First-principles data

| Crystal | Symmetry | System | Theory | Remark | Result | experiment |
|---|---|---|---|---|---|---|
| V2CaO4 | Fddd | - | r²SCAN+U | the crystal is unstable | −ΔE_rxn with H2O(s) 0.39 eV per molecule | - |
| Ag2Te3 | Fdd2 | - | r²SCAN+rVV10 | - | atomic volume 26.4 Å^3/atom | - |
| K3Na2CuP18 | P1 | temperature: 300 | Boltzmann equation in PET-MAD, on a structure that the potential relaxed and DFT didn't | - | average phonon thermal conductivity at room temperature from Boltzmann transport with an ML potential 0.29 W/mK; largest eigenvalue of the κl tensor at room temperature (MLIP + BTE) 0.37 W/mK; lowest directional lattice thermal conductivity at room temperature from the Boltzmann transport equation with a machine-learning interatomic potential 0.24 W/mK; anisotropy factor κ_lat(max)/κ_lat(min) at room temperature from the BTE with MLIP force constants 1.51; isotopically pure mean κL at room temperature (MLIP, BTE) 0.29 W/mK; mean frequency-normalised phonon linewidth at room temperature from MLIP-based Boltzmann transport 7.07 % | - |
| β-diplatinum silicide | - | - | r²SCAN, for the best-conducting or the mean polarisation | above a zero of ε1 at 1.05 eV that is too damped to count | lowest plasmon resonance energy (max-conductivity or avg. polarization) 15.87 eV | - |
| BiFeO3 | Cm | - | r²SCAN+U, an upper bound | - | barrier height ΔE for switching the polarization from +P to −P 117.9 meV/atom | - |
| TiAlYSrO6 | R3 | - | r2SCAN | - | formation energy per atom -3.49 eV atom⁻¹ | - |
| SnCd2GeO6 | R3 | temperature: 300, bands: hse06, carriers: electrons, doping: 19 | strained cells' levels (r²SCAN, without spin-orbit coupling) | - | deformation potential Ξ of the conduction band 6.8 eV | - |
| Zr5S8 | R-3m | - | r2SCAN | - | crystal density 4.30 g/cm3; formation energy with respect to competing phases -5 meV/atom; cohesive energy 5.86 eV atom⁻¹; N(EF) 0.36 per eV per atom | - |
| PtGeTe | P213 | carriers: holes | PBEsol, with the gap widened to HSE06's | - | electronic part of the relative permittivity after widening the bandgap to that of HSE06 27.5; static dielectric constant with the band gap corrected to the HSE06 value 35.3 | - |
| vacancy-ordered double perovskite cesium tellurium chloride | - | - | r²SCAN+rVV10 | - | atomic volume 31.0 Å^3/atom | volume 31.69 Å³/atom (diffraction) |
| (100) BiLiS2 surface | I4_1/amd | - | r2SCAN | - | IP 5.10 eV | - |
| Bi2CoPdO5 | P2/m | - | r²SCAN+U | - | net magnetization 0.00 μ_B/atom | - |
| ordered Ga0.25Al0.75P | P3m1 | - | r²SCAN+rVV10 | - | rigidity modulus 51 GPa; modulus of elasticity in tension 129 GPa | - |
| V2Cu5O8 | P2_1/c | - | r²SCAN+U | the magnetic order is undecided | net magnetization 0.07 μ_B/atom | - |
| stannite-type CdCu2SiTe4 | - | temperature: 600, bands: hse06, carriers: holes, doping: 19 | strained cells' stresses (r²SCAN) | - | longitudinal elastic constant cl (input to AMSET) 89 GPa | - |
| MgWO4 | P-43m | - | r²SCAN+U | - | crystal density 5.58 g/cm3; formation energy with respect to competing phases 154 meV/atom | MgWO4 (P2/c): density 6.89 g/cm³ |
| W3Zn2O8 | P6_3mc | - | r²SCAN+U | - | computed bandgap 2.70 eV | - |
| CrBeB3O7 | R3m | - | r²SCAN+U | - | bulk elastic modulus 227 GPa | - |
| Mn4MgS5 | R-3m | - | r2SCAN | - | maximum magnetic moment on an individual atom 4.34 μB; saturation magnetic polarisation Js 0.00 T; E(lowest non-FM order) − E(FM) -92 meV per magnetic atom | - |
| MgAl2Si2 | P-3m1 | - | r²SCAN+rVV10 | - | atomic volume 19.0 Å^3/atom | - |
| ordered Na0.2Li0.8F | R-3m | - | r2SCAN | - | proportion of the positive part of the thermal expansion coefficient α at room temperature cancelled by phonons with Grüneisen parameter γ < 0, from the r2SCAN functional 0.00 % | - |
| NiMgPr2O6 | R-3 | - | r2SCAN | - | rigidity modulus 91 GPa; modulus of elasticity in tension 232 GPa | - |
| BiCs3Te3 | P2_13 | - | r²SCAN+rVV10 | - | net magnetization 0.00 μ_B/atom | - |
| (110) SnPdTi surface | P-4m2 | - | PBEsol | may be polar | E_surf 1.67 J/m2 | - |